DFT results

formula; space group; case; functional; remark; result; experiment
monoclinic Ge4SSe2Te; #6; +1% biaxial strain in the (001) plane; rev-vdW-DF2; -; electron band mass 0.23 m_0; -
AlIn2Ga3As6; Cm; +2.4% shear strain between [001] and [010]; PBE; -; "total energy per atom referenced to zero strain 1.616 meV/atom; shear stress τ 0.855 GPa"; -
rhombohedral Zn2SnGeO6; #146; +1.5% biaxial strain in the (10-10) plane; SevenNet-0 (machine-learned potential); -; "total energy per atom referenced to zero strain 4.249 meV/atom; avg. in-plane stress (+ = tension) 4.134 GPa"; -
gallium(II) sulfide; -; freestanding sheet; PBE0@PBE; -; IP 7.16 eV; -
dhcp Pd; P63/mmc; +3% biaxial strain in the (0001) plane, other dimensions held; GFN1-xTB (tight binding); -; "total energy per atom referenced to zero strain 27.44 meV/atom; avg. in-plane stress (+ = tension) 7.887 GPa"; -
β-magnesium arsenide; #164; -; PBE; -; mean atomic volume 21.6 Å³ per atom; Mg3As2 (Pn-3m): volume = 22.70 Å³/atom (diffraction)
monoclinic GeSi2N4; #6; -3% uniaxial strain along [001]; HSE06@PBE; -; calculated minimum direct energy gap 5.231 eV; -
MgHgNF; P3m1; -; SevenNet-0 (machine-learned potential); without LO-TO splitting; highest optical phonon frequency at Γ 545 cm^-1; -
matlockite-type calcium hydride bromide; -; -; HSE06; -; calculated minimum direct energy gap 5.050 eV; -
monoclinic In5BP6; #8; -; GFN1-xTB (tight binding); -; B0 73 GPa; -
tetragonal RuPt; #123; +0.8% biaxial strain in the (001) plane; rSCAN; -; "D(E) averaged from about 0.2 eV below to about 0.2 eV above EF 1.341 states/eV per atom; mean carrier speed at the Fermi energy 4.851 10⁵ m/s"; -
rhombohedral La4Zr3O12; #148; +0.8% biaxial strain in the (10-10) plane; PBE; -; mean atomic volume 14.2 Å³ per atom; -